LiVCoAl (F-43m) / r2SCAN / V/N 11.7 Å³ per atom
Cs2RhBr4F2 (I4/mmm) / r²SCAN+rVV10 / V/N 30.4 Å³ per atom
ordered IrSn0.75Si0.25 (Pm) / r2SCAN / V/N 18.1 Å³ per atom
Rb2CuAuBr2Cl4 (I4/mmm) / r²SCAN+rVV10 / V/N 27.0 Å³ per atom
WNi9Sb2 (P4/mmm) / r2SCAN / V/N 12.3 Å³ per atom
FeRhIrAl (F-43m) / r2SCAN / V/N 13.4 Å³ per atom
Ag2CrO4 (Fddd) / r2SCAN / V/N 13.8 Å³ per atom [expt.: Ag2CrO4 (Pnma): volume = 13.99 Å³/atom (diffraction)]
half-Heusler TiPtSn (F-43m) / r2SCAN / V/N 19.8 Å³ per atom [expt.: volume = 19.48 Å³/atom (diffraction)]
Pt2AuB2 (I4/mmm) / r2SCAN / V/N 12.8 Å³ per atom
YZrRh (Pmmn) / r2SCAN / V/N 22.4 Å³ per atom
Pd6Cu5Sn (Cmmm) / r2SCAN / V/N 13.9 Å³ per atom
Ca6RhGa2 (P-62m) / r2SCAN / V/N 28.1 Å³ per atom
Y3MgC (Pm-3m) / r2SCAN / V/N 24.9 Å³ per atom
Ti4Rh5Zn (P4/mmm) / r2SCAN / V/N 14.5 Å³ per atom
Fe4NiIr2 (C2/c) / r2SCAN / V/N 12.6 Å³ per atom
Sc2Ni6C (P4/mmm) / r2SCAN / V/N 11.8 Å³ per atom
NiRh2 (Immm) / r2SCAN / V/N 12.8 Å³ per atom
Sr2Ir3CuSb4 (P-4m2) / r2SCAN / V/N 22.3 Å³ per atom
Co4Be3B (P4/mmm) / r2SCAN / V/N 8.2 Å³ per atom
Y5IrZn4 (P4/mmm) / r2SCAN / V/N 22.0 Å³ per atom
Co3Ni2Pt2 (C2/m) / r2SCAN / V/N 12.2 Å³ per atom
LaAc2P3 (Immm) / r²SCAN+rVV10 / V/N 30.0 Å³ per atom
Mg14CoNi (Amm2) / r2SCAN / V/N 20.1 Å³ per atom
Cs2LiPuI5 (Cmc21) / r²SCAN+U / V/N 46.6 Å³ per atom
Rb2Ca2(SO4)3 (P213) / r2SCAN / V/N 15.7 Å³ per atom [expt.: volume = 15.46 Å³/atom (293 K, diffraction)]
Sc3Ga4Al2 (C2/m) / r2SCAN / V/N 17.7 Å³ per atom
Sr3Mg2Zn4 (C2/m) / r2SCAN / V/N 27.2 Å³ per atom
AgPt2S4 (P2/m) / r2SCAN / V/N 19.5 Å³ per atom
NiRuRhPt (I-4m2) / r2SCAN / V/N 13.3 Å³ per atom
CaCuGa2Al (I-4m2) / r2SCAN / V/N 18.3 Å³ per atom
Ra2HgF6 (Immm) / r2SCAN / V/N 19.0 Å³ per atom
Na2HoYSe4 (P2/m) / r²SCAN+rVV10 / V/N 25.0 Å³ per atom